{"compound": "scandium disilicate", "space_group": "P2_1/m", "method": "r²SCAN+rVV10", "shear modulus [GPa]": 80, "Young's modulus [GPa]": 199, "experiment": "Sc2Si2O7 (beta (type C), C2/m): Young's modulus = 229 GPa (ceramic, 300 K, nanoindentation)"}
{"compound": "Fe2Co2Al", "space_group": "I4/mmm", "method": "r2SCAN", "shear modulus [GPa]": 115, "Young's modulus [GPa]": 287}
{"compound": "RuGa15Si8Te8", "space_group": "C2", "method": "r²SCAN+rVV10", "shear modulus [GPa]": 33, "Young's modulus [GPa]": 83}
{"compound": "strontium phosphide", "space_group": "C2/m", "method": "r²SCAN+rVV10", "shear modulus [GPa]": 18, "Young's modulus [GPa]": 47}
{"compound": "CaZnSnS4", "space_group": "Fdd2", "method": "r2SCAN", "shear modulus [GPa]": 22, "Young's modulus [GPa]": 57}
{"compound": "Sr2NiNbO6", "space_group": "I4/m", "method": "r2SCAN", "shear modulus [GPa]": 67, "Young's modulus [GPa]": 178}
{"compound": "Sn3Te2Se", "space_group": "P-3m1", "method": "r²SCAN+rVV10", "shear modulus [GPa]": 32, "Young's modulus [GPa]": 79}
{"compound": "Sc3RhSi3", "space_group": "Pnma", "method": "r2SCAN", "shear modulus [GPa]": 82, "Young's modulus [GPa]": 202}
{"compound": "K2Bi8Se13", "space_group": "C2/m", "method": "r2SCAN", "shear modulus [GPa]": 16, "Young's modulus [GPa]": 41}
{"compound": "TiNb3C4", "space_group": "Cmmm", "method": "r2SCAN", "shear modulus [GPa]": 212, "Young's modulus [GPa]": 515}
{"compound": "Fe2Co2Ge", "space_group": "R-3m", "method": "r2SCAN", "shear modulus [GPa]": 103, "Young's modulus [GPa]": 264}
{"compound": "Ba3ZnRu2O9", "space_group": "P6_3/mmc", "method": "r2SCAN", "shear modulus [GPa]": 53, "Young's modulus [GPa]": 138}
{"compound": "YPdIn5", "space_group": "P4/mmm", "method": "r2SCAN", "shear modulus [GPa]": 28, "Young's modulus [GPa]": 75}
{"compound": "DyFeCo3Ga", "space_group": "P2/m", "method": "r2SCAN", "shear modulus [GPa]": 65, "Young's modulus [GPa]": 168}
{"compound": "ThNi5Si3", "space_group": "Pnma", "method": "r2SCAN", "shear modulus [GPa]": 73, "Young's modulus [GPa]": 192}
{"compound": "Sc2Rh5P2", "space_group": "P4/mmm", "method": "r2SCAN", "shear modulus [GPa]": 92, "Young's modulus [GPa]": 237}